First-principles data

formula  space group  case  functional  remark  result  lab value
In3BP3As  Amm2  -  r2SCAN meta-GGA  -  lattice parameter a 3.994 Å; unit-cell parameter b 7.949 Å; unit-cell edge length c 11.35 Å; density 4.820 g/cm³; mean NN distance 2.310 Å  -
C₂H₈CoN₂O₄Te₂  P2₁/c, No. 14  at 8 GPa  r2SCAN+rVV10  -  lattice parameter a 7.248 Å; unit-cell parameter b 9.336 Å; unit-cell edge length c 5.979 Å; density 3.693 g/cm³; mean NN distance 1.175 Å; mean distance between the cobalt site and the 6 closest atoms 2.054 Å  -
Mn₃GaVSe₈  R3m, No. 160  -  DFT (PBEsol)  doubtful  lattice parameter a 7.136 Å; unit-cell edge length c 16.86 Å; density 6.147 g/cm³; mean NN distance 2.385 Å; shortest Mn–X distance (X in the first shell) 2.376 Å; maximum distance from Mn to its first-shell neighbors 2.861 Å  -
ordered Ga₀.₅Al₀.₅Se  I4/mcm, No. 140  +1% biaxial strain in the (001) plane  HSE06 hybrid DFT  -  lattice parameter a 7.893 Å; unit-cell edge length c 6.189 Å; density 4.387 g/cm³; mean NN distance 2.576 Å; shortest Al–X distance (X in the first shell) 2.403 Å; maximum distance from Al to its first-shell neighbors 2.403 Å  -
PbSn2ZnTe4  P4mm  at 2 GPa  r2SCAN meta-GGA  -  lattice parameter a 4.394 Å; unit-cell edge length c 12.35 Å; density 7.104 g/cm³; mean NN distance 2.969 Å; shortest Sn–X distance (X in the first shell) 2.927 Å; maximum distance from Sn to its first-shell neighbors 3.418 Å  -
C₄H₂N₄S₄  C2/c, No. 15  -  HSE06+D3  -  lattice parameter a 9.727 Å; unit-cell parameter b 4.920 Å; unit-cell edge length c 17.91 Å; density 1.844 g/cm³; mean NN distance 1.361 Å; β (conventional cell) 99.93 deg  a = 9.706, b = 4.898, c = 18.008 Å (single crystal, 291 K, single-crystal X-ray diffraction, on the paper's own axes)
monoclinic HfO2  P21/c  -1.5% biaxial strain in the (001) plane  DFT (PBEsol)  -  lattice parameter a 5.001 Å; unit-cell parameter b 5.079 Å; unit-cell edge length c 5.316 Å; density 10.49 g/cm³; mean NN distance 2.044 Å; shortest Hf–X distance (X in the first shell) 2.009 Å  HfO2 (P21/c): a = 5.116, b = 5.172, c = 5.295 Å (on the paper's own axes); unstrained HfO2 (monoclinic, baddeleyite type, P21/c): density 10.108 g/cm³ (298 K, X-ray density)
Cd₅Zn₂Se₇  R3m, No. 160  +1% biaxial strain in the (0001) plane  HSE06 hybrid DFT  -  lattice parameter a 4.289 Å; unit-cell edge length c 72.77 Å; density 5.353 g/cm³; mean NN distance 2.583 Å; shortest Se–X distance (X in the first shell) 2.463 Å; maximum distance from Se to its first-shell neighbors 2.661 Å  -
ordered SnZnTe₀.₅S₀.₅Se  P3m1, No. 156  at 2 GPa  r2SCAN+rVV10  -  lattice parameter a 3.945 Å; unit-cell edge length c 15.44 Å; density 5.473 g/cm³; mean NN distance 2.544 Å; shortest Se–X distance (X in the first shell) 2.698 Å; maximum distance from Se to its first-shell neighbors 2.706 Å  -
Zn₃PrBi₂  P-3m1, No. 164  -  DFT (PBEsol)  -  lattice parameter a 4.916 Å; unit-cell edge length c 6.429 Å; density 9.318 g/cm³; mean NN distance 2.961 Å; shortest Zn–X distance (X in the first shell) 2.854 Å; maximum distance from Zn to its first-shell neighbors 3.449 Å  -
HgN₃  P2₁/c, No. 14  -  r2SCAN+D3(BJ)  -  lattice parameter a 3.515 Å; unit-cell parameter b 12.54 Å; unit-cell edge length c 6.239 Å; density 6.252 g/cm³; mean NN distance 1.427 Å; β (conventional cell) 110.4 deg  a = 3.579 Å (diffraction, on the paper's own axes)
MnFe2MgN  P4/mmm  +1% biaxial strain in the (001) plane  DFT (PBEsol)  -  lattice parameter a 3.820 Å; unit-cell edge length c 3.719 Å; density 6.270 g/cm³; mean NN distance 2.041 Å; shortest Mg–X distance (X in the first shell) 2.666 Å; maximum distance from Mg to its first-shell neighbors 2.701 Å  -